Task: estimate the DFT (PBEsol) result for Al3CoTa2 [#166].
Answer: calculated Eg 0.00 eV

Task: estimate the DFT (PBEsol) result for Ti3TaC2N2 [#139].
Answer: K0 303 GPa

Experiment gives BiBa2SbO6 (R-3) at ambient pressure a volume of 15.66 Å³/atom (diffraction).
Q: What does r²SCAN+SOC give for rhombohedral double perovskite BiBa2SbO6 (at 2 GPa)?
A: The average volume per atom is 15.5 Å³ per atom.

Q: What does r2SCAN meta-GGA give for AlGa3PAs3 [#160]?
A: The frequency of the lowest Γ-point optical mode (negative values denote imaginary frequencies) is 53.88 cm⁻¹.

Q: What does AM05 give for SrPtAuIn [R3m]?
A: The DOS near EF (about ±0.2 eV) is 0.430 states/eV per atom and the mean Fermi velocity ⟨vF⟩ is 7.444 10⁵ m/s.

Task: estimate the DFT (PBEsol) result for IrMoNb2 [#225].
Answer: elastic Debye temperature θD 375.5 K

Task: estimate the WC result for HgCu2Br2I2 [#1].
Answer: frequency of the lowest Γ-point optical mode (negative values denote imaginary frequencies) 30.42 cm⁻¹

Q: What does DFT-LDA give for CrC (chromium monocarbide) [#225] (+0.8% biaxial strain in the (110) plane) (remark: doubtful)?
A: The average volume per atom is 8.1 Å³ per atom.

Task: estimate the WC result for ordered Mg0.5Zn0.5Zr [#99].
Answer: DOS near EF (about ±0.2 eV) 0.728 states/eV per atom and mean Fermi velocity ⟨vF⟩ 3.458 10⁵ m/s

Q: What does TASK give for AlInO3 [#221] (on the lattice of LaAlO3)?
A: The DOS near EF (about ±0.2 eV) is 0.208 states/eV per atom.

Task: estimate the DFT (PBEsol) result for Mo3TiZr2N6 [#149].
Answer: DOS near EF (about ±0.4 eV) 0.331 states/eV per atom, GH 186.0 GPa, VRH-averaged elastic modulus E 466.0 GPa, stiffness matrix element C11 472.6 GPa, stiffness matrix element C12 215.4 GPa and stiffness matrix element C13 188.5 GPa

Q: What does DFT (PBEsol) give for PbLi2GeCl6 [#146]?
A: The frequency of the lowest Γ-point optical mode (negative values denote imaginary frequencies) is 59.39 cm⁻¹, the direction-averaged optical dielectric constant is 4.096, the long-wavelength index of refraction (isotropic average) is 2.024 and the optical anisotropy Δn (ne − no) is -0.011.